{"compound": "PdNiSn", "space_group": "P4/nmm", "method": "r2SCAN+rVV10", "volume [Å³/atom]": 15.7}
{"compound": "CaRh2TlSn intermetallic", "space_group": "#107", "system": "at 5 GPa", "method": "SevenNet-0 (machine-learned potential)", "remark": "doubtful: it relaxed to a cell whose proportions differ from the given one's by over 8%", "volume [Å³/atom]": 21.5}
{"compound": "TaRu2Ti intermetallic", "space_group": "#225", "method": "revTPSS", "volume [Å³/atom]": 14.9}
{"compound": "Li2Se (lithium selenide)", "space_group": "#43", "method": "DFT-r2SCAN", "volume [Å³/atom]": 17.5, "observed": "Li2Se (Fm-3m): volume 18.05 Å³/atom (diffraction)"}
{"compound": "HgPb2Br4 (mercury lead bromide)", "space_group": "#12", "method": "DFT-r2SCAN", "volume [Å³/atom]": 38.9}
{"compound": "Hg2SnGeP4", "space_group": "I-4", "method": "PET-MAD-S 1.6 (machine-learned potential)", "volume [Å³/atom]": 23.9}
{"compound": "zircon-type YVO4", "method": "MACE-MPA-0+D3(BJ) (machine-learned potential)", "volume [Å³/atom]": 13.7, "observed": "volume 13.28 Å³/atom (diffraction)"}
{"compound": "LaPdZnGe2 (lanthanum palladium zinc germanide)", "space_group": "#119", "system": "-1% biaxial strain in the (110) plane", "method": "DFT-HSE06", "volume [Å³/atom]": 19.1}